First-principles data

PBE gives SrBe3O4 in P-62c (spin polarization neglected) a cell volume per atom of 10 Å³ per atom. Experimentally, SrBe3O4 (P-62c) has a volume of 10.21 Å³/atom (diffraction).
r2SCAN predicts that SrNi3Ge2 in P6_3/mmc has a cell volume per atom of 17 Å³ per atom.
r2SCAN predicts that PbGeO3 (lead metagermanate) in R-3 has a cell volume per atom of 18 Å³ per atom. In the lab, it shows a volume of 17.08 Å³/atom (293 K, diffraction).
r2SCAN predicts that Ta9Ni2Os4C5 in I4/mmm has a cell volume per atom of 13 Å³ per atom.
r2SCAN+rVV10 gives CsBiTe2 in P6_3/mmc a cell volume per atom of 40 Å³ per atom.
r2SCAN+rVV10 gives In2Nb3Tc3Te6 in P-6 a cell volume per atom of 25 Å³ per atom.
HSE06 predicts that Ca2PbF6 in P-62m has a cell volume per atom of 14 Å³ per atom.
r2SCAN gives BaSrIr2Sn2 in P4/nmm a cell volume per atom of 27 Å³ per atom.
r2SCAN predicts that Rb3VO4 (rubidium orthovanadate) in P2_1 has a cell volume per atom of 20 Å³ per atom.
r2SCAN+rVV10 predicts that K3LuBr6 in P-31c has a cell volume per atom of 38 Å³ per atom.
r2SCAN+U+rVV10 gives VTcCl6 in P-1 a cell volume per atom of 22 Å³ per atom.
r2SCAN+U predicts that NaCaCr2O6 in Pc has a cell volume per atom of 11 Å³ per atom.
r2SCAN+U+rVV10 predicts that Fe2PtBr8 in C2/m has a cell volume per atom of 31 Å³ per atom.
r2SCAN+rVV10 predicts that HgO (mercury oxide) in R-3 has a cell volume per atom of 19 Å³ per atom. Experimentally, HgO (Imm2) has a volume of 16.13 Å³/atom (diffraction).
r2SCAN+rVV10 predicts that CsAg4BaTe4 in P4/mmm has a cell volume per atom of 30 Å³ per atom.
r2SCAN+U+rVV10 gives FeSn2F7 in Cmcm a cell volume per atom of 17 Å³ per atom.
PBE predicts that K2HgPt2Te4 in C2/m has a cell volume per atom of 35 Å³ per atom.
r2SCAN+rVV10 gives Na5BaSb3 in P4/mmm a cell volume per atom of 29 Å³ per atom.
r2SCAN predicts that Sr2YWO6 in P2_1/c has a cell volume per atom of 14 Å³ per atom.
r2SCAN predicts that TaCuAl in Cmcm has a cell volume per atom of 14 Å³ per atom.
r2SCAN predicts that ReMnAl2 in P4mm has a cell volume per atom of 14 Å³ per atom.
r2SCAN gives strontium dicarbide-II in C2/c a cell volume per atom of 19 Å³ per atom. As measured, it has a volume of 19.25 Å³/atom (diffraction).
r2SCAN gives YRuGe in P-62m a cell volume per atom of 18 Å³ per atom.
PBE predicts that LiMnVF6 in P-31c has a cell volume per atom of 12 Å³ per atom. In the lab, LiMnVF6 (P42nm) shows a volume of 11.72 Å³/atom (293 K, diffraction).